Task: estimate the r2SCAN result for 24R-SiC.
Answer: atomic volume 10 A^3/atom
Measurements on SiC (R3m) find a volume of 10.37 Å³/atom (24-layer polytype, diffraction).

Task: estimate the r2SCAN+rVV10 result for CdInPTe (space group R3m).
Answer: atomic volume 30 A^3/atom

Q: What does r2SCAN+rVV10 give for Ag₇Hg₄AlSn₃TcTe₈Se₈ (space group No. 1)?
A: The atomic volume is 29 A^3/atom.

Q: What does r2SCANh give for BaPdSe (space group No. 198)?
A: The atomic volume is 27 A^3/atom.